compound	symmetry	system	functional	remark	result	experimental value
(11-20)-oriented wurtzite ZnS surface	-	5.8 Å thick layer	vdW-DF2	-	E_surf 0.53 J/m^2	-
rhombohedral GeSb2Te4	-	two-dimensional crystal, 2 ML	rev-vdW-DF2	-	average nearest-neighbor distance 3.001 Å; vertical distance between the top and bottom atoms 24.59 Å; mean interlayer d-spacing 13.72 Å	-
Co4Pd	Immm	(010) surface, 7.1 Å film	MACE-MPA-0 (machine-learned potential)	-	E_surf 2.23 J/m^2	-
(10-10)-oriented ScNbC2 surface	R-3m	3.7 Å thick layer	AM05	doubtful: it includes the strain energy of another functional's geometry	E_surf 2.92 J/m^2	-
(11-20)-oriented CoNi surface	R-3m	3.7 Å thick layer	r²SCAN+rVV10	-	total magnetic moment per atom 1.37 μB/atom	-
alpha-cristobalite SiO2	P41212	(100) surface, 10.1 Å film	DFT (PBEsol)	-	E_surf 2.05 J/m^2	SiO2 (amorphous): mean surface energy 0.259 J/m² (296 K, heat of solution)
GdVO4	I41/amd	-	DFT (PBE)	-	largest local magnetic moment (spin contribution) 6.829 μ_B	-
(11-20)-oriented CrHf2CN2 surface	P3m1	7.9 Å thick layer	DFT (PBEsol)	-	total magnetic moment per atom 0.21 μB/atom	-
BiSbTe3	P2/m	two-dimensional crystal, 1L	PBE+D3(BJ)	-	conduction-band effective mass 0.10 m_e	-
(110)-oriented Hf2RuNi surface	P4/mmm	6.8 Å thick layer	DFT (PBE)	-	E_surf 1.81 J/m^2	-
hcp Co	P63/mmc	(10-10) surface, 12.8 Å film	RPBE	doubtful: it includes the strain energy of another functional's geometry	E_surf 2.66 J/m^2	Co (β (HCP), P63/mmc): mean surface energy 2.1 J/m²
InGaAlN3	P21	-	DFT (PBE)	doubtful: it includes the strain energy of another functional's geometry	formation energy -0.54 eV per atom	-
MoN	P63/mmc	As substituting for N, 1 in 16	PET-OMat-S (machine-learned potential)	-	substitution energy E_sub 4.00 eV	-
(001)-oriented Ta2NbGe4Si2 surface	C222	13.4 Å thick layer	DFT (PBE)	-	E_surf 1.75 J/m^2	-
Ti6CN5	P2/m	-	TPSS	-	DOS near E_F (about ±0.4 eV) 0.390 states/eV per atom	-
BaGe5	Imma	As_Ge (site 1 of 3), 10% As substitution	DFT (PBEsol)	-	DOS near E_F (about ±0.4 eV) 0.324 states/eV per atom	-
NaC	I41/acd	-	HSE06@PBE	-	calculated direct gap E_g,dir 4.718 eV	-
wurtzite InAs	P63mc	-	HSE06 hybrid DFT	-	calculated direct gap E_g,dir 0.222 eV	InAs (wurtzite, P63mc): band gap 0.44 eV (nanostructure, 300 K, polarized photocurrent spectroscopy)
Ag3Pd	Pm-3m	-	DFT (PBE)	-	cell length a 4.090 Å	-
bridgmanite (MgSiO3)	-	(001) surface plane, 7.1 Å thick layer	DFT (PBEsol)	-	electron affinity 3.25 eV	-
ScAlO3	R3c	-	SevenNet-l3i5+D3(BJ) (machine-learned potential)	-	formation energy -3.33 eV per atom	-
W3MoSi8	Immm	V_Si^{0} (site 3 of 3), cell size N_atoms = 36	TPSS	-	DOS near E_F (about ±0.4 eV) 0.297 states/eV per atom	-
LuAlO3	R32	-	MACE-MPA-0 (machine-learned potential)	-	volume per atom 11.1 Å³/atom	-
(010)-oriented NaCdSb surface	Pnma	4.7 Å thick layer	DFT-LDA	doubtful: it includes the strain energy of another functional's geometry	E_surf 0.49 J/m^2	-
PbF2	Fm-3m	-	DFT (PBE)	-	polycrystalline shear modulus in the Voigt-Reuss-Hill approximation 19.51 GPa; E_VRH 54.07 GPa; elastic tensor component C11 111.2 GPa; elastic tensor component C12 62.59 GPa; elastic tensor component C44 16.85 GPa; polycrystalline Poisson's ratio ν (Hill average) 0.386	shear modulus 22.43 GPa (fluorite, 298 K, Hill average of single-crystal elastic constants, resonance), Young's modulus 60.6 GPa (β), C11 88.8 GPa (cubic, single crystal, 300 K), C12 46.63 GPa (cubic, single crystal, 298 K), C44 24.54 GPa (fluorite, single crystal), Poisson's ratio 0.33 (β)
Ta	Im-3m	-	r²SCAN+rVV10	-	DOS near E_F (about ±0.4 eV) 1.182 states/eV per atom	-
θ-TaN	P-6m2	V_Ta^{0}, N-rich environment, 36 atoms per supercell	MACE-MPA-0 (machine-learned potential)	-	ΔE_f -0.20 eV	-
HfSnS4	P2/m	two-dimensional crystal, 1L	HSE06 hybrid DFT	-	calculated direct gap E_g,dir 1.928 eV	-
(001)-oriented Li2CrO3 surface	C2/c	9.3 Å thick layer	DFT (PBE)	-	electron affinity 3.42 eV	-
(110)-oriented AgCu3O2 surface	Cmce	8.7 Å thick layer	r²SCAN+D4	doubtful: it includes the strain energy of another functional's geometry	E_surf 1.22 J/m^2	-
In3ScO6	R3	-	DFT (PBEsol)	-	formation energy -2.14 eV per atom	-
Au3NbSe4	P-43m	-	DFT (PBE)	-	cell length a 6.127 Å; crystallographic density D_x 7.216 g cm⁻³; average nearest-neighbor distance 2.554 Å; average distance d_avg from Se to the 4 nearest atoms 2.589 Å	-